First-principles data

Task: estimate the DFT (r2SCAN) result for monoclinic Cu₂InGaO₄ (space group No. 12).
Answer: lattice constant a 11.62 Å, lattice constant b 3.127 Å and lattice constant c 5.465 Å

Task: estimate the DFT (r2SCAN) result for the point defect Al_Ga in tetragonal In₃GaTe₄ (space group No. 121) (1 of 4 replaced).
Answer: lattice constant a 8.582 Å, lattice constant c 7.007 Å, mean distance from the doped site to its 4 nearest neighbours 2.653 Å and change in volume per atom 0.153 %

Task: estimate the DFT (PBEsol) result for Zr substituting for Sc in ScGaAl2N4 (space group Pm) (under +3% of biaxial strain in the (010) plane ({11-20} on the underlying hexagonal axes), 1 in 4).
Answer: lattice constant a 5.293 Å, lattice constant b 3.160 Å, lattice constant c 5.767 Å, mean distance from the doped site to its 4 nearest neighbours 2.105 Å and change in volume per atom 0.026 %

Q: What does DFT (PBE) give for zircon (ZrSiO₄)?
A: The lattice constant a is 6.677 Å, the lattice constant c is 6.030 Å, the density is 4.529 g/cm³, the mean distance to the nearest neighbour is 1.725 Å and the shortest distance between two atoms is 1.640 Å.
In the lab, it shows a = 6.59, c = 5.94 Å (zircon) and a density of 4.6 g/cm³ (zircon, pycnometry).

Q: What does DFT (PBEsol) give for tetragonal Si₃C₂Ge (space group No. 119)?
A: The lattice constant a is 3.249 Å and the lattice constant c is 14.89 Å.

Task: estimate the DFT (PBEsol) result for the point defect O_N in tetragonal Ti₄CN (space group No. 119) (1 of 5 replaced).
Answer: lattice constant a 4.157 Å, lattice constant c 8.800 Å, mean distance from the doped site to its 6 nearest neighbours 2.089 Å and change in volume per atom -0.119 %

Q: What does DFT (PBE) give for rock-salt ScN (space group Fm-3m)?
A: The lattice constant a is 4.518 Å, the density is 4.247 g/cm³, the mean distance to the nearest neighbour is 2.259 Å and the shortest distance between two atoms is 2.259 Å.
Experimentally, it has a = 4.496 Å (face-centred cubic) and a density of 4.21 g/cm³ (cubic, theoretical density).

Task: estimate the DFT (PBEsol) result for tetragonal Co₅Ge₂Si₃ (space group No. 123).
Answer: lattice constant a 2.750 Å, lattice constant c 14.61 Å, density 7.879 g/cm³, mean distance to the nearest neighbour 2.396 Å and shortest distance between two atoms 2.340 Å

Task: estimate the DFT (PBEsol) result for the point defect N_O (site 2 of 2) in tetragonal NaInRe₂O₈ (space group No. 82) (1 of 16 replaced).
Answer: lattice constant a 5.257 Å, lattice constant c 11.78 Å, mean distance from the doped site to its nearest neighbour 1.738 Å and change in volume per atom -13.29 %

Q: What does DFT (PBEsol) give for the point defect Sb_Si in c-Si (1 of 32 replaced)?
A: The lattice constant a is 5.465 Å, the mean distance from the doped site to its 4 nearest neighbours is 2.566 Å and the change in volume per atom is 1.352 %.

Q: What does DFT (LDA) give for hexagonal La₃Sc (space group No. 194)?
A: The lattice constant a is 7.013 Å, the lattice constant c is 5.669 Å, the density is 6.350 g/cm³, the mean distance to the nearest neighbour is 3.419 Å and the shortest distance between two atoms is 3.408 Å.

Q: What does DFT (PBE) give for the point defect S_N (site 2 of 4) in triclinic SiGe₃N₄O₂ (space group No. 1) (1 of 12 replaced)?
A: The lattice constant a is 5.161 Å, the lattice constant b is 5.632 Å, the lattice constant c is 5.501 Å, the mean distance from the doped site to its 3 nearest neighbours is 2.292 Å and the change in volume per atom is 3.202 %.

Task: estimate the DFT (PBE) result for Sn substituting for As in LiFeAs (space group P4/nmm) (1 in 8).
Answer: lattice constant a 3.694 Å, lattice constant c 6.520 Å, mean distance from the doped site to its 4 nearest neighbours 2.610 Å and change in volume per atom 1.690 %

Q: What does rVV10 give for monoclinic SbOBr₃ (space group No. 12)?
A: The lattice constant a is 15.75 Å, the lattice constant b is 3.932 Å and the lattice constant c is 9.492 Å.

Q: What does PBE+D3(BJ) give for the point defect As_Te (site 1 of 5) in monoclinic BiSb₃SeTe₅ (space group No. 8) (1 of 15 replaced)?
A: The lattice constant a is 7.325 Å, the lattice constant b is 4.219 Å, the lattice constant c is 19.88 Å, the mean distance from the doped site to its 3 nearest neighbours is 2.763 Å and the change in volume per atom is -1.939 %.

Task: estimate the DFT (PBEsol) result for L11 NiCu (space group R-3m).
Answer: lattice constant a 2.472 Å, lattice constant c 12.19 Å, density 9.438 g/cm³, mean distance to the nearest neighbour 2.472 Å and shortest distance between two atoms 2.472 Å

Q: What does DFT (LDA) give for the point defect Ba_Sr in tetragonal Sr₂TiRuO₆ (space group No. 123) (1 of 8 replaced)?
A: The lattice constant a is 5.491 Å, the lattice constant c is 3.823 Å, the mean distance from the doped site to its 12 nearest neighbours is 2.767 Å and the change in volume per atom is 0.767 %.

Task: estimate the DFT (PBEsol) result for rhombohedral Ge₃Si₅ (space group No. 160).
Answer: lattice constant a 3.909 Å and lattice constant c 38.29 Å

Q: What does DFT (r2SCAN) give for monoclinic Sc₄GaAlN₆ (space group No. 12)?
A: The lattice constant a is 15.99 Å, the lattice constant b is 3.112 Å, the lattice constant c is 5.391 Å, the density is 4.743 g/cm³, the mean distance to the nearest neighbour is 2.165 Å and the mean distance from Ga to its 6 nearest neighbours is 2.155 Å.

Q: What does DFT (PBEsol) give for the point defect Si_As in trigonal Mg₂AsCl (space group No. 156) (biaxially strained by -1.2% in the ordered crystal's own (0001) plane, 1 out of 9)?
A: The lattice constant a is 3.984 Å, the lattice constant c is 6.579 Å, the mean distance from the doped site to its 6 nearest neighbours is 2.600 Å and the change in volume per atom is 0.691 %.

Q: What does DFT (PBE) give for monoclinic Ba₂MnO₃ (space group No. 15) (remark: not the ground state)?
A: The lattice constant a is 5.948 Å, the lattice constant b is 11.57 Å and the lattice constant c is 12.70 Å.

Task: estimate the DFT (PBE) result for orthorhombic Ru₃IrO₈ (space group No. 65).
Answer: lattice constant a 6.399 Å, lattice constant b 6.399 Å and lattice constant c 6.285 Å

Task: estimate the DFT (r2SCAN) result for the point defect Bi_Si (site 4 of 4) in monoclinic Ti₃PdSi₄ (space group No. 6) (6.25% Bi-doped).
Answer: lattice constant a 5.063 Å, lattice constant b 3.658 Å, lattice constant c 6.707 Å, mean distance from the doped site to its 9 nearest neighbours 2.854 Å and change in volume per atom 4.315 %

Q: What does DFT (PBE) give for the point defect Al_Ni in tetragonal RuCoNi₂Si₈ (space group No. 123) (1 of 4 replaced)?
A: The lattice constant a is 5.563 Å, the lattice constant c is 5.484 Å, the mean distance from the doped site to its 8 nearest neighbours is 2.570 Å and the change in volume per atom is 3.414 %.

Task: estimate the DFT (PBEsol) result for Sn substituting for B (site 3 of 5) in B5AlSb6 (space group P3m1) (1 in 20).
Answer: lattice constant a 3.801 Å, lattice constant c 19.18 Å, mean distance from the doped site to its 4 nearest neighbours 2.661 Å and change in volume per atom 3.331 %

Q: What does DFT (r2SCAN) give for CdZnSe2 (space group R3m)?
A: The lattice constant a is 4.159 Å, the lattice constant c is 20.60 Å, the density is 5.418 g/cm³, the mean distance to the nearest neighbour is 2.504 Å and the shortest distance between two atoms is 2.444 Å.

Task: estimate the DFT (PBEsol) result for an atomically thin sheet of Sn₃S₄Se₂.
Answer: lattice constant a 3.702 Å, lattice constant b 19.22 Å and height between the outermost atoms 3.108 Å

Q: What does DFT (PBE) give for the point defect Ga_Zn (site 5 of 6) in monoclinic Zn₆S₅Te (space group No. 8) (1 of 12 replaced)?
A: The lattice constant a is 20.63 Å, the lattice constant b is 3.964 Å, the lattice constant c is 6.847 Å, the mean distance from the doped site to its 4 nearest neighbours is 2.535 Å and the change in volume per atom is 2.063 %.

Q: What does DFT (r2SCAN) give for the point defect Zr_Nb in trigonal TaNbCN (space group No. 156) (11.1% Zr-doped)?
A: The lattice constant a is 3.038 Å, the lattice constant c is 5.491 Å, the mean distance from the doped site to its 6 nearest neighbours is 2.276 Å and the change in volume per atom is 0.759 %.

Q: What does DFT (PBE) give for the point defect Ga_Sn in cubic SnSi₇ (space group No. 215) (1 of 4 replaced)?
A: The lattice constant a is 5.583 Å, the mean distance from the doped site to its 4 nearest neighbours is 2.393 Å and the change in volume per atom is -1.484 %.

Q: What does DFT (PBEsol) give for orthorhombic ZrAs₂ (space group No. 62)?
A: The lattice constant a is 6.768 Å, the lattice constant b is 3.667 Å, the lattice constant c is 9.020 Å, the density is 7.152 g/cm³, the mean distance to the nearest neighbour is 2.711 Å and the mean distance from As to its 7 nearest neighbours is 2.800 Å.
As measured, it has a = 6.801, b = 3.689, c = 9.027 Å (diffraction, on the paper's own axes).

Q: What does DFT (PBEsol) give for the point defect Hf_Zr in orthorhombic ZrSe₂ (space group No. 29) (1 of 8 replaced)?
A: The lattice constant a is 6.660 Å, the lattice constant b is 6.321 Å, the lattice constant c is 6.372 Å, the mean distance from the doped site to its 7 nearest neighbours is 2.717 Å and the change in volume per atom is -0.115 %.